First-principles data

According to HSE06@PBE, the cubic RuSe2 (001) surface (5.9 Å film) has a calculated band gap E_g of 1.20 eV. Experiment gives bulk RuSe2 (Pa-3) an optical gap of 1.0 eV (300 K, direct).
According to LDA, a slab model of the (100) surface of TaW (about 8 Å thick, with Mo for the outermost Ta) has a calculated band gap E_g of 0.00 eV.
According to HSE06@PBE, Cd3MgS2Se2 (#8) has a calculated band gap E_g of 2.06 eV.
At the LDA level, Si (#12) shows a calculated band gap E_g of 0.17 eV. In the lab, Si (cubic, Fd-3m) shows a band gap of 1.12 eV (298 K).
At the HSE06@PBE level, a slab model of the (11-20) surface of CSSiZn (about 8 Å thick (on the ordered crystal's own axes), with Se for the outermost S) shows a calculated band gap E_g of 1.70 eV.
At the PBE0@PBE level, the (11-20) surface of CdZnTe2 (P3m1) (8.8 Å film) shows a calculated band gap E_g of 3.20 eV.
According to PBE, the Cu2Pt (100) surface (#12) (7.9 Å film) has a calculated band gap E_g of 0.00 eV.
At the r2SCAN level, the AlAsInP (11-20) surface (#160) (8.2 Å film) shows a calculated band gap E_g of 1.64 eV.
At the PBE level, Al2As2Ga2NP (#6) shows a calculated band gap E_g of 0.00 eV.
According to LAK, rocksalt CTa (#225) has a calculated band gap E_g of 0.00 eV.
At the PBEsol level, the O4SiTi (100) surface (#65) (12.6 Å film) shows a calculated band gap E_g of 1.31 eV.
According to LDA, M'-YTaO4 (P2/c) has a calculated band gap E_g of 3.92 eV. Measurements on YTaO4 (P2/c) find an optical gap of 5.1 eV (at an unstated temperature, from absorption and luminescence, on a powder).
According to r2SCAN, the AlAs2Ga (010) surface (#8) (10.0 Å film) has a calculated band gap E_g of 1.73 eV.
According to r2SCAN+rVV10, L12 AgPt3 (Pm-3m) has a calculated band gap E_g of 0.00 eV.
At the HSE06 level, As2CdLi2Zn (#115) shows a calculated band gap E_g of 0.97 eV.
At the HSE06 level, AlInO6Sc2 (#146) shows a calculated band gap E_g of 5.15 eV.
According to PBE+D3(BJ), rocksalt IK has a calculated band gap E_g of 4.02 eV. In experiments on it, the band gap is 6.0 eV (rocksalt).
At the r2SCAN level, C2HfSi (#160) shows a calculated band gap E_g of 1.57 eV.
According to RPBE, wolframite-type O4ScTa has a calculated band gap E_g of 4.08 eV.
At the PBEsol level, an ultrathin sheet of AsBrTa (#160) (1 layer) shows a calculated band gap E_g of 0.00 eV.
At the PBEsol level, CaMgSe2 (#123) shows a calculated band gap E_g of 1.29 eV.
According to PBE+D3(BJ), an ultrathin sheet of S5Sb4Se (#8) (3 layers) has a calculated band gap E_g of 0.19 eV.
At the HSE06+D3(BJ) level, AlAsB2Sb2 (#156) shows a calculated band gap E_g of 1.22 eV.
According to PBEsol, the Cd2Pb3SeTe4 (11-20) surface (#166) (8.8 Å film) has a calculated band gap E_g of 0.68 eV.
At the PBE level, the (0001) surface of La3Sc (P63/mmc) (8.5 Å film) shows a calculated band gap E_g of 0.00 eV.
At the AM05 level, corundum-type In2O3 (R-3c) shows a calculated band gap E_g of 0.88 eV. As measured, it has an optical gap of 3.7 eV (corundum (α)).
According to PBE+D3(BJ), an ultrathin sheet of MoS4W (#59) (3 layers) has a calculated band gap E_g of 1.03 eV. Measurements on MoS4W (alloy, P63/mmc) find a band gap of 2.2 eV (1 layer, 300 K, scanning tunnelling spectroscopy).
At the vdW-DF-C09 level, CoPRe (#62) shows a calculated band gap E_g of 0.00 eV.
At the optB88-vdW level, the AsNb2P (100) surface (#25) (11.8 Å film) shows a calculated band gap E_g of 0.00 eV.
At the PW91 level, the SSeZn2 (11-20) surface (#160) (3.9 Å film) shows a calculated band gap E_g of 2.64 eV.
At the PBE level, the tetragonal HfO2 (100) surface (14.4 Å film) shows a calculated band gap E_g of 3.73 eV. Experiment gives HfO2 (phase not stated) a band gap of 6.0 eV (gate oxide).
According to PBEsol, the CoOPtSe (11-20) surface (#160) (6.1 Å film) (remark: doubtful: the gap is so narrow that the bands may be crossed or inverted) has a calculated band gap E_g of 0.02 eV.